DFT results

[HSE06] ScGaAl2N4 (space group P4mm, tetragonal), pressure: 2 GPa: calculated minimum direct band gap = 1.883 eV
[HSE06] KSrRhH6 (space group F-43m, cubic), (110) biaxial strain, ε = +2%: calculated minimum direct band gap = 4.404 eV
[HSE06] SrBi2S6 (space group P-31m, trigonal), uniaxial strain ∥ [1-100]: +2%: calculated minimum direct band gap = 0.794 eV, E_strained − E_unstrained = 1.018 meV/atom, uniaxial stress (tension positive) = 0.558 GPa
[HISS+SOC] BaSr5Si2O10 (space group Fmm2): calculated minimum direct band gap = 6.082 eV
[r2SCAN] CdZnGeSe4 (space group I-4, tetragonal), uniaxial strain ∥ [100]: +2.4%: calculated minimum direct band gap = 1.296 eV
[DD-r2SCANH+SOC] Ga5Al2P4As3 (space group R3m): calculated minimum direct band gap = 2.092 eV
[r2SCANh] Ba2Cu3AgO4 (space group C2/m, monoclinic), pressure: 3 GPa: calculated minimum direct band gap = 2.708 eV
[TASK] NaC2O2 (space group C2/m): calculated minimum direct band gap = 2.986 eV
[r2SCAN] SiGe (space group Imm2, orthorhombic), pressure: 2 GPa: calculated minimum direct band gap = 0.513 eV
[HSE06] NaAgLiSb (space group P63mc, hexagonal), (0001) biaxial strain, ε = -1%: calculated minimum direct band gap = 0.324 eV, E_strained − E_unstrained = 1.395 meV/atom, mean in-plane stress σ∥ (positive = tensile) = -0.948 GPa
[AK13] BeS (space group P4/nmm): calculated minimum direct band gap = 4.714 eV
[rev-vdW-DF2] SrSc2S4 (space group I422, tetragonal), lattice parameters set to SrAl2S4 values: calculated minimum direct band gap = 1.313 eV
[LDA] AlSeCl7 (space group P1), at 4 GPa: calculated minimum direct band gap = 2.721 eV
[HSE06] alpha-Sn (space group Fd-3m), +1.5% biaxial strain in the (001) plane (remark: doubtful): calculated minimum direct band gap = 0.251 eV; vs expt.: unstrained Sn (α, Fd-3m): band gap 0.0 eV (300 K)
[B1WC] Cs3PS3 (space group R3m, rhombohedral): calculated minimum direct band gap = 3.527 eV
[RS-DDH] Cs2PbCl4Br2 (space group I4/mmm, tetragonal): calculated minimum direct band gap = 3.436 eV
[HSE06+D3(BJ)] HfSn2Se6 (space group R-3, rhombohedral), +3.6% strain along [11-20], no Poisson relaxation: calculated minimum direct band gap = 0.968 eV, E_strained − E_unstrained = 10.34 meV/atom, uniaxial stress (tension positive) = 3.595 GPa
[HSE06] Ba6HfO8 (space group Fm-3m, cubic): calculated minimum direct band gap = 3.808 eV
[HSE06] MgCdSTe (space group Pmm2, orthorhombic), (001) biaxial strain, ε = -1.5%: calculated minimum direct band gap = 1.881 eV
[DD-PBE0] lanthanum orthoniobate (space group C2/m, monoclinic): calculated minimum direct band gap = 5.829 eV; vs expt.: LaNbO4 (monoclinic fergusonite, C2/c): band gap 4.35 eV (powder, UV-vis diffuse reflectance)
[M06] CdHfN2 (space group R-3m, rhombohedral): calculated minimum direct band gap = 3.891 eV
[TASK] scandium orthoaluminate (space group P21/m, monoclinic), (100) biaxial strain, ε = -1.5%: calculated minimum direct band gap = 6.389 eV
[PBEsol] Lu2Cl3I3 (space group P-6, hexagonal): calculated minimum direct band gap = 1.998 eV
[HSE06] La2OTe2 (space group Ibam): calculated minimum direct band gap = 1.262 eV
[HISS+SOC] K4NiP2S8 (space group P-1): calculated minimum direct band gap = 3.684 eV
[CAM-B3LYP] Ge2As2Te5 (space group P-3m1, trigonal), -2.25% strain along [11-20], no Poisson relaxation (remark: doubtful): calculated minimum direct band gap = 2.334 eV
[HSE06] SrPdF6 (space group Fm-3m): calculated minimum direct band gap = 4.616 eV
[TASK] AlB2N3 (space group P3m1, trigonal): calculated minimum direct band gap = 5.539 eV
[HSEsol] GaAlB2As4 (space group Amm2, orthorhombic): calculated minimum direct band gap = 1.340 eV
[HSE06] PbGeSi4 (space group P3m1, trigonal) (remark: doubtful): calculated minimum direct band gap = 0.227 eV
[LMBJ] SrPdO3 (space group C2/m, monoclinic), lattice parameters set to BaPdO3 values: calculated minimum direct band gap = 2.851 eV
[DD-r2SCANH] InGaY2N4 (space group R3m), +3.6% uniaxial strain along [11-20], other dimensions held: calculated minimum direct band gap = 1.743 eV